When GaHgISeTe (Cm) is calculated with DFT-HSE06, the calculated minimum direct band gap is 1.96 eV and the bandgap calculated with spin–orbit coupling (SOC) is 1.74 eV.
We ran DFT-r2SCAN on Ruddlesden-Popper Mo$_{2}$O$_{7}$Sr$_{3}$ and found that its largest hopping integral in the frontier d bands is 0.424 eV and its energy spread of the frontier d-orbital levels is 0.02 eV.
We ran DFT-r2SCAN on the (001) surface of Ti7Mn8Sn5 (I-4m2) and found that its surface energy per unit area is 1.61 J/m2.
We ran DFT-r2SCAN on Cu$_{4}$Ru$_{2}$Si (C2/m) and found that its formation energy is -0.13 eV atom⁻¹.
We ran DFT-r2SCAN on the (311) face of Fe$_{3}$Mn (Fm-3m) and found that its surface energy per unit area is 2.22 J/m2.
We ran DFT-r2SCAN on HfSi2N4 (R-3m) and found that its theoretical density is 6.17 g/cm³, its energy relative to competing phases is 221 meV atom⁻¹ and its cohesive energy per atom is 6.24 eV atom⁻¹.
We ran DFT-r2SCAN on Sr3Y2Sb4 (R3c) and found that its theoretical density is 5.09 g/cm³, its energy relative to competing phases is 80 meV atom⁻¹ and its cohesive energy per atom is 3.89 eV atom⁻¹.
When ZnAg2Tc (P-3m1) is calculated with DFT-r2SCAN, the theoretical density is 10.07 g/cm³, the energy relative to competing phases is 42 meV atom⁻¹, the cohesive energy per atom is 3.38 eV atom⁻¹ and the DOS at E$_{F}$ is 0.36 per eV per atom.
When CSb$_{7}$ (R3m) is calculated with r²SCAN+rVV10, the calculated electronic band gap is 0.00 eV.
We ran r²SCAN+rVV10 on CuSbSe$_{2}$ (P3m1) and found that its theoretical density is 6.15 g/cm³, its energy relative to competing phases is 46 meV atom⁻¹ and its cohesive energy per atom is 3.28 eV atom⁻¹.
When Fe$_{2}$O$_{5}$Si (I4$_{1}$/amd) is calculated with r²SCAN+U, the bulk modulus B$_{0}$ is 195 GPa.
We ran DFT-r2SCAN on As$_{4}$BaGe$_{2}$Rh$_{2}$ (P2/m) (nonmagnetic calculation) and found that its formation energy is -0.38 eV atom⁻¹.
When Ag$_{7}$BiGe$_{3}$O$_{12}$ (P312) is calculated with r²SCAN+rVV10, the theoretical density is 7.52 g/cm³, the cohesive energy per atom is 4.02 eV atom⁻¹ and the DOS at E$_{F}$ is 0.056 per eV per atom.
When FeO$_{2}$Zn (Pna2$_{1}$) is calculated with r²SCAN+U, the volume is 12.2 Å³ per atom.
We ran DFT-r2SCAN on AlPO4 (P42/m) and found that its r2SCAN electronic dielectric constant is 2.12. When AlPO4 (P3221) is measured, the electronic permittivity is 2.32 (in the basal plane, optical value quoted from Weber's handbook).
We ran DFT-r2SCAN on GeN$_{3}$Ta (R-3m) and found that its calculated minimum direct band gap is 2.51 eV.
We ran DFT-PBEsol on GaMn$_{3}$Ti$_{4}$ (Im-3m) and found that its magnetic moment is 0.11 μB/atom.
When S$_{3}$SbV (Pnma) is calculated with r²SCAN+rVV10, the largest atom-resolved magnetic moment is 1.69 μB, the magnetic polarization J is 0.23 T and the min(E$_{non}$-FM) − E$_{FM}$ is 2.4 meV per magnetic atom.
When Ag$_{5}$S$_{3}$ (P-1) is calculated with r²SCAN+rVV10, the volume is 19.6 Å³ per atom.
We ran DFT-r2SCAN on BaHf$_{5}$Sn$_{3}$ (Cmcm) and found that its largest atom-resolved magnetic moment is 0.21 μB, its magnetic polarization J is 0.01 T and its absolute spin polarisation at the Fermi level is 12 %.
We ran r²SCAN+rVV10 on Cu$_{2}$Se (P4$_{1}$2$_{1}$2) and found that its magnetic moment is 0.00 μB/atom.
When the (20-21) surface of Cs3Eu2Cl9 (P-3m1) is calculated with r²SCAN+rVV10, the surface energy per unit area is 0.25 J/m2.
We ran diffusion Monte Carlo on cohesion (with LDA's fixed nodes) on B$_{2}$O$_{3}$ (Cc) and found that its cohesive energy E$_{coh}$ from diffusion quantum Monte Carlo is 6.63 eV atom⁻¹. As measured, B2O3 (phase not stated) has a cohesive energy of 748.81 kcal/mol (single crystal, 0 K).
When C$_{2}$TiW (P6$_{3}$/mmc) is calculated with DFT-r2SCAN, the calculated electronic band gap is 0.00 eV.